Calculated properties

formula  symmetry  system  method  total magnetic moment per atom [μB per atom]  measured
tetragonal CoNi4  No. 87  -  hybrid DFT (HSE06)  1.06  -
tetragonal UPS  No. 129  -  BEEF-vdW  0.81  saturation moment per atom 0.3467 μB (5 K, spontaneous moment from easy-axis magnetisation)
monoclinic FeAu5  No. 12  -  DFT-PBEsol  0.51  -
V5Ge3  P63/mcm  -2% uniaxial strain along [1-100]  DFT-PBEsol  0.11  -
tetragonal LiFeO2  No. 141  ↑↑↓↓ spin order  hybrid DFT (HSE06)  0.00  -
rhombohedral InNiF6  No. 148  ferromagnetically ordered  DFT-PBEsol  0.12  -
tetragonal CoPd3Ni4  No. 139  -  DFT (r2SCAN)  0.79  -
MnAlGe  Pmmn  spins parallel  SOGGA  0.58  MnAlGe (Cu2Sb type, P4/nmm): saturation moment per atom 0.567 μB (spontaneous moment)
orthorhombic CoTl2  No. 70  -  BEEF-vdW  0.42  -
triclinic C5H10N2NiO8  No. 2  at 4 GPa  r²SCAN+rVV10+SOC  0.08  -
MnCo2Al5  I4/mmm  -  DFT (r2SCAN)  0.21  -
tetragonal Fe5Ga  No. 123  -  r²SCAN+SOC  2.17  -